First-principles data

Compound & Space group & System & Theory & E$_{form}$ [eV atom⁻¹] & experimental value \\
\hline
TmCoBr & P-3m1 & - & r²SCAN+rVV10 & -1.11 & - \\
RaF2 & Fm-3m & - & r2SCAN & -4.07 & - \\
Sr$_{2}$SiS$_{4}$ & P2$_{1}$/m, monoclinic & - & r2SCAN & -1.82 & - \\
CrVC & P2$_{1}$2$_{1}$2, orthorhombic & - & PBEsol & -0.38 & - \\
Be4Te3Se & I-42m & - & r2SCAN & -0.56 & - \\
InNbO4 & P2/c & - & r2SCAN & -2.52 & - \\
Sm4O4Se3 & Amm2 & - & r2SCAN & -3.08 & - \\
BaZn2O3 & Cmc21 & - & r2SCAN & -2.05 & - \\
MgAgPO$_{4}$ & Cmcm, orthorhombic & - & r2SCAN & -2.19 & - \\
SnCd$_{2}$Se$_{4}$ & Imma, orthorhombic & - & r²SCAN+rVV10 & -0.55 & - \\
Zr$_{3}$YN$_{4}$ & Pm$\bar{3}$m, cubic & - & r2SCAN & -1.91 & - \\
Ta$_{2}$Ti$_{3}$C$_{5}$ & C2/m, monoclinic & - & r2SCAN & -0.93 & - \\
Sc2Fe3Si & P63/mmc & - & r2SCAN & -0.43 & - \\
SnCu$_{2}$Li & P6$_{3}$/mmc, hexagonal & - & r2SCAN & -0.19 & - \\
PdPbO$_{2}$ & Imma, orthorhombic & - & r²SCAN+rVV10 & -0.97 & - \\
HfSiO4 & I41/amd & - & HSE06 & -3.31 & formation enthalpy = -2050 kJ/mol, or -3.542 eV/atom (powder, 298 K, drop solution calorimetry) \\
ZnBaOS & Cmcm, orthorhombic & - & r²SCANh & -2.08 & - \\
GdBi3Fe4O12 & Pm & - & r²SCAN+U & -1.84 & - \\
YTlSe$_{2}$ & R$\bar{3}$m, rhombohedral & - & r²SCAN+rVV10 & -1.61 & - \\
Mo$_{16}$YO$_{44}$ & P1, triclinic & - & r²SCAN+U & -2.04 & - \\
Fe$_{4}$ZnMgO$_{8}$ & R3m, rhombohedral & - & r²SCAN+U & -1.90 & - \\
Ni$_{3}$CuO$_{6}$ & P1, triclinic & - & r2SCAN & -0.95 & - \\
TlLiHPO$_{3}$ & C2, monoclinic & - & HSE06+D3 & -1.74 & - \\
Ti$_{2}$SiC MAX phase & - & treated as non-magnetic & r2SCAN & -0.86 & - \\
cation-ordered wurtzite WZn$_{3}$N$_{4}$ & - & - & r2SCAN & -0.42 & - \\
LiC$_{3}$H$_{2}$N$_{7}$·H$_{2}$O & P$\bar{1}$, triclinic & - & r²SCAN+rVV10 & -0.21 & - \\
Ge$_{3}$Se$_{4}$ & C2/m, monoclinic & - & optB86b-vdW & -0.19 & - \\
CrFe$_{3}$Zn$_{2}$O$_{8}$ & R$\bar{3}$m, rhombohedral & - & r²SCAN+U & -1.84 & - \\
V$_{3}$SrO$_{7}$ & Pmmn, orthorhombic & - & HSE06 & -2.82 & - \\
Cd2Si2SbP3 & C2 & - & r2SCAN & -0.18 & - \\
FeN & F$\bar{4}$3m, cubic & - & r2SCAN & -0.15 & - \\
WNiSrBaO$_{6}$ & F$\bar{4}$3m, cubic & - & r²SCAN+U & -2.61 & - \\